r2SCAN+U predicts that Cs2FeO(PO4) [C2221] has an average volume per atom of 20.3 Å3/atom.
r2SCAN gives Cu3Zn2Ga3S8 [P222] an average volume per atom of 18.8 Å3/atom.
r2SCAN+rVV10 predicts that YPaSe4 [P2/m] has an average volume per atom of 30.1 Å3/atom.
r2SCAN gives VMo2N3 [P63mc] an average volume per atom of 9.5 Å3/atom.
HSE06 gives K4NiO4 [I-4] an average volume per atom of 19.1 Å3/atom.
r2SCAN predicts that Mn4As3 [I-4m2] has an average volume per atom of 17.8 Å3/atom.
r2SCAN predicts that TiCu4Be [Cmc21] has an average volume per atom of 11.7 Å3/atom.
PBE predicts that LiInTe2 (lithium indium ditelluride) [P-4m2] has an average volume per atom of 33.8 Å3/atom.
PBE predicts that ZnCoMn2F8 [Immm] has an average volume per atom of 12.8 Å3/atom.
r2SCAN gives AlCrVS4 [Imma] an average volume per atom of 18.0 Å3/atom.
PBE gives SiN2 [Pa-3] an average volume per atom of 7.5 Å3/atom.
r2SCAN+rVV10 predicts that CuGaI4 [P-42c] has an average volume per atom of 34.8 Å3/atom. Experimentally, CuGaI4 (I-4) has a volume of 35.91 Å³/atom (diffraction).
r2SCAN gives LuSc(BO3)2 [R-3] an average volume per atom of 10.6 Å3/atom.
PBE gives Sc2Pt3Si2 [Pbam] an average volume per atom of 16.3 Å3/atom. Measurements on it find a volume of 15.87 Å³/atom (298 K, diffraction).
r2SCAN predicts that Ce3V2N6 [I4/mmm] has an average volume per atom of 12.9 Å3/atom.
r2SCAN gives Li2HfV2O5 [P-1] an average volume per atom of 9.7 Å3/atom.